According to evGW0, zinc-blende gallium(III) phosphide has a calculated band gap of 2.47 eV. Measurements on GaP (F-43m) find a band gap of 2.25 eV (p-type).

According to HSE06, Ba$_{2}$HgO$_{3}$ (space group Immm) has a calculated band gap of 1.07 eV.

At the vdW-DF3-opt2 level, Ac$_{2}$GeTe$_{7}$ (space group Cmm2) shows a calculated band gap of 0.00 eV.

At the r2SCAN+rVV10 level, β-CsBiS$_{2}$ shows a calculated band gap of 1.67 eV. Experimentally, it has a band gap of 1.43 eV (β, CsSbS2 type).

At the r2SCAN level, Y$_{2}$AlGe$_{2}$ (space group P4/mbm) shows a calculated band gap of 0.00 eV.

At the HSE06 level, PbHgBr$_{3}$ (space group C2/m) shows a calculated band gap of 2.59 eV.

At the HSE06 level, BeCN2 (space group R3m) shows a calculated band gap of 2.69 eV.

According to HSE06, CrSeI (space group Pmmn) has a calculated band gap of 0.88 eV.

According to r2SCAN, NaPt2In (space group I4/mmm) has a calculated band gap of 0.00 eV.

According to r2SCAN+rVV10, Bi$_{2}$O$_{2}$S (bismuth oxysulphide) (space group Pnnm) has a calculated band gap of 1.17 eV.

At the HSE06 level, CaB$_{3}$C$_{4}$N (space group Amm2) shows a calculated band gap of 1.03 eV.

At the DD-RSH-CAM with spin-orbit coupling level, TlBi$_{3}$O$_{4}$I$_{2}$ (space group Amm2) shows a calculated band gap of 2.28 eV.

At the r2SCAN+rVV10 level, MgMoO4 (space group Cmcm) shows a calculated band gap of 4.28 eV. As measured, MgMoO4 (C2/m) has an optical gap of 4.97 eV (the energy at which the edge's Urbach tails converge, from 100 to 500 K, by optical absorption, on a single crystal).

At the GW (G₀W₀@r2SCAN) level, Sn2Sb2Te5 (space group P-3m1) (start: r²SCAN) shows a calculated band gap of 0.48 eV.

At the r2SCAN level, BaPd$_{2}$Cd (space group R$\bar{3}$m) (spin polarization neglected) shows a calculated band gap of 0.00 eV.

At the HSE06 level, IrIBr2 (space group C2/m) shows a calculated band gap of 2.30 eV.

According to HSE06, Sr$_{2}$ScTaO$_{6}$ (space group I4/m) has a calculated band gap of 5.07 eV.

At the DD-r2SCANH with spin-orbit coupling level, Ac$_{2}$O$_{2}$Te (space group Amm2) shows a calculated band gap of 3.29 eV.

At the r2SCAN level, BiSbS$_{3}$ (space group R3m) shows a calculated band gap of 0.94 eV.

At the HSE06 level, Ag$_{3}$BeTeI$_{3}$ (space group R3m) shows a calculated band gap of 2.47 eV.

According to r2SCAN+rVV10, AgPb3BiTe5 (space group R3m) has a calculated band gap of 0.69 eV.

According to HSE06, coccinite (mercury(II) iodide) has a calculated band gap of 2.05 eV. As measured, it has a band gap of 2.2 eV (tetragonal).

At the r2SCAN+rVV10 level, α-ditantalum carbide (space group P$\bar{3}$m1) shows a calculated band gap of 0.00 eV. Experimentally, it has a band gap of 0 eV (a metal, no gap).

At the HSE06 level, LaSbO$_{2}$Cl$_{2}$ (space group Cm) shows a calculated band gap of 3.84 eV.